Computed values

Task: estimate the WC result for Zr4RuPt3Si4 in No. 6 (remark: doubtful: it includes the strain energy of another functional's geometry).
Answer: E_f -1.1 eV atom⁻¹

Task: estimate the r²SCAN result for Ta2Nb4S15 in No. 8.
Answer: E_f -0.9 eV atom⁻¹

Task: estimate the r²SCAN result for MgCd2HgS4 in No. 156.
Answer: E_f -0.9 eV atom⁻¹

Task: estimate the GGA-PBEsol result for MgCuP in Pnma (remark: doubtful: it includes the strain energy of another functional's geometry).
Answer: E_f -0.5 eV atom⁻¹

Task: estimate the SevenNet-0 (machine-learned potential) result for TiO2 in Fd-3m.
Answer: E_f -3.0 eV atom⁻¹
In the lab, TiO2 (phase not stated) shows a formation enthalpy of -944.7 kJ/mol, or -3.264 eV/atom (298 K).

Q: What does r²SCAN give for ordered CdSe0.5Te0.5 in No. 156 (remark: doubtful: it includes the strain energy of another functional's geometry)?
A: The E_f is -0.6 eV atom⁻¹.

Task: estimate the r²SCAN result for Pb3ZrTi2O9 in No. 65.
Answer: E_f -2.6 eV atom⁻¹

Task: estimate the SevenNet-l3i5 (machine-learned potential) result for PtAs2 in Pa-3.
Answer: E_f -0.5 eV atom⁻¹
In the lab, PtAs2 (Pa-3) shows a formation enthalpy of -175.7 kJ/mol (powder, 298 K, torsion effusion decomposition pressures).

Q: What does GGA-PBEsol give for α-Pb3V2O8?
A: The E_f is -2.0 eV atom⁻¹.
When Pb3V2O8 (P21/c) is measured, the formation enthalpy is -567.7 kcal/mol (powder, 298.15 K, from the elements, solution calorimetry).

Task: estimate the LDA result for Au2AgSn in No. 187.
Answer: E_f 0.0 eV atom⁻¹

Task: estimate the vdW-DF result for Ge2Sb2Se2Te3 in No. 8 (remark: doubtful: it includes the strain energy of another functional's geometry).
Answer: E_f 0.0 eV atom⁻¹

Q: What does r²SCAN give for TiSi in No. 65?
A: The E_f is -0.5 eV atom⁻¹.
In the lab, TiSi (Pnma) shows a formation enthalpy of -143 kJ/mol, or -0.741 eV/atom (mass spectrometry).

Q: What does PBE+U give for Cr2Mn5SbO12 in No. 12?
A: The E_f is -2.0 eV atom⁻¹.

Q: What does PET-OMat-S (machine-learned potential) give for Mn6GaAl in Cmmm?
A: The E_f is -0.1 eV atom⁻¹.

Task: estimate the LDA result for K2NiF4-type Sr2CrO4.
Answer: E_f -3.1 eV atom⁻¹

Task: estimate the SCAN result for GaB3N3P in No. 25 (remark: doubtful: it includes the strain energy of another functional's geometry).
Answer: E_f -0.5 eV atom⁻¹